Calculated properties

Ag2PdSn (#6), under uniaxial strain of -0.8% in the [100] direction by PBEsol => density of states within about 0.2 eV of the Fermi level 0.363 states/eV per atom, energy relative to the unstrained cell 0.307 meV/atom, uniaxial stress, positive in tension -0.658 GPa
L21 YAu2In by vdW-DF-C09 => density of states within about 0.2 eV of the Fermi level 0.401 states/eV per atom, mean Fermi velocity 8.504 10⁵ m/s
Al3Fe (Pm-3m), -3.6% biaxial strain in the (110) plane by PBE (remark: doubtful) => density of states within about 0.2 eV of the Fermi level 0.735 states/eV per atom, mean Fermi velocity 3.538 10⁵ m/s, energy relative to the unstrained cell 29.17 meV/atom, mean in-plane stress, positive in tension -9.761 GPa
PdAuAg6 (#123), under uniaxial strain of -2% in the [001] direction by PBEsol => density of states within about 0.2 eV of the Fermi level 0.236 states/eV per atom, energy relative to the unstrained cell 1.176 meV/atom, uniaxial stress, positive in tension -1.126 GPa
V2WMo2C5 (#166), at the lattice parameters of V2WNb2C5 by rev-vdW-DF2 => density of states within about 0.2 eV of the Fermi level 0.537 states/eV per atom
AlTaC2 (#123) by PBE => density of states within about 0.2 eV of the Fermi level 0.230 states/eV per atom, mean Fermi velocity 4.956 10⁵ m/s
Hf2MoN3 (#164) by PBE => density of states within about 0.2 eV of the Fermi level 0.454 states/eV per atom
VHf (#221) by SCAN (remark: not the ground state) => density of states within about 0.2 eV of the Fermi level 0.537 states/eV per atom, mean Fermi velocity 4.814 10⁵ m/s, spin polarisation near the Fermi level -55.01 %, largest spin moment on one atom 1.968 μB
RuRhNiAl3 (P4mm) by PBE => density of states within about 0.2 eV of the Fermi level 0.281 states/eV per atom
LaNi3B2 (#191) by r2SCAN => density of states within about 0.2 eV of the Fermi level 0.687 states/eV per atom
CuGaF2Cl2 (#99), at the lattice parameters of CuInF2Cl2 by PBE+D3(BJ) => density of states within about 0.2 eV of the Fermi level 0.305 states/eV per atom
PtSnMoS6 (#156) by r2SCAN+rVV10 => density of states within about 0.2 eV of the Fermi level 0.166 states/eV per atom
RhRu2Ag (#156) by PW91 => density of states within about 0.2 eV of the Fermi level 1.130 states/eV per atom, mean Fermi velocity 3.475 10⁵ m/s
Ru4GeSi3 (#6) by r2SCAN => density of states within about 0.2 eV of the Fermi level 0.640 states/eV per atom
SnPb5Si2 (#156), P = 6 GPa by r2SCAN => density of states within about 0.2 eV of the Fermi level 0.156 states/eV per atom
La2CuO4 (#139), at the lattice parameters of Nd2CuO4 by PBEsol (remark: doubtful) => density of states within about 0.2 eV of the Fermi level 0.163 states/eV per atom
Fe2Pt3Pd3 (#65), P = 20 GPa by PW91 => density of states within about 0.2 eV of the Fermi level 1.117 states/eV per atom, spin polarisation near the Fermi level -42.12 %, largest spin moment on one atom 3.062 μB
Fe6CoPt (#123), biaxially strained by +0.5% in the (001) plane by PBE => density of states within about 0.2 eV of the Fermi level 0.609 states/eV per atom, spin polarisation near the Fermi level -36.47 %, largest spin moment on one atom 2.752 μB
L10 CoPt by PBE => density of states within about 0.2 eV of the Fermi level 1.138 states/eV per atom, mean Fermi velocity 3.794 10⁵ m/s, spin polarisation near the Fermi level -64.50 %, largest spin moment on one atom 1.905 μB, energy relative to the CsCl type structure -176.5 meV/atom [observed: ordered moment = 1.7 μB (for Co, on a powder)]
NbCo2Al (#123) by PBE => density of states within about 0.2 eV of the Fermi level 0.734 states/eV per atom, mean Fermi velocity 3.843 10⁵ m/s
LaAsP2 (#12), biaxially strained by -1.5% in the (010) plane by PBE => density of states within about 0.2 eV of the Fermi level 0.389 states/eV per atom, energy relative to the unstrained cell 3.987 meV/atom, mean in-plane stress, positive in tension -1.974 GPa
LaCu2Sn2 (#129), under uniaxial strain of +4.5% in the [001] direction by r2SCAN (remark: doubtful: the k-mesh, or the interpolation on it, may be too coarse) => density of states within about 0.2 eV of the Fermi level 0.353 states/eV per atom
SnReS2Te2 (P3m1) by r2SCAN+rVV10 => density of states within about 0.2 eV of the Fermi level 0.716 states/eV per atom
PbSi3C3Sn (#156), biaxially strained by +1.6% in the (0001) plane by r2SCAN+rVV10 (remark: doubtful: the k-mesh, or the interpolation on it, may be too coarse) => density of states within about 0.2 eV of the Fermi level 0.193 states/eV per atom
NbSi4C3Ge2 (#156), P = 3 GPa by WC => density of states within about 0.2 eV of the Fermi level 0.373 states/eV per atom
SrGa2 (#191) by PBEsol => density of states within about 0.2 eV of the Fermi level 0.447 states/eV per atom, mean Fermi velocity 5.551 10⁵ m/s
KAlHf2O6 (#225) by PBEsol => density of states within about 0.2 eV of the Fermi level 0.473 states/eV per atom
CoCuSi2 (#31), at the lattice parameters of CoAuSi2 by PBE => density of states within about 0.2 eV of the Fermi level 0.480 states/eV per atom
CoPdNi2 (#12), under uniaxial strain of +2% in the [100] direction by PBE => density of states within about 0.2 eV of the Fermi level 1.268 states/eV per atom, mean Fermi velocity 2.540 10⁵ m/s, spin polarisation near the Fermi level -76.18 %, largest spin moment on one atom 1.845 μB, energy relative to the unstrained cell 3.501 meV/atom, uniaxial stress, positive in tension 4.798 GPa
RuO2 (#136), +2% biaxial (001) strain at constant perpendicular cell length by LDA => density of states within about 0.2 eV of the Fermi level 0.600 states/eV per atom, energy relative to the unstrained cell 15.61 meV/atom, mean in-plane stress, positive in tension 11.66 GPa
MoCr2Sn6 (#21) by PBE (remark: not the ground state) => density of states within about 0.2 eV of the Fermi level 0.737 states/eV per atom, spin polarisation near the Fermi level 28.20 %, largest spin moment on one atom 2.941 μB
LaIr3Ge2 (P6/mmm), +1.5% uniaxial strain along [1-100] by PBEsol => density of states within about 0.2 eV of the Fermi level 0.326 states/eV per atom, energy relative to the unstrained cell 3.298 meV/atom, uniaxial stress, positive in tension 3.983 GPa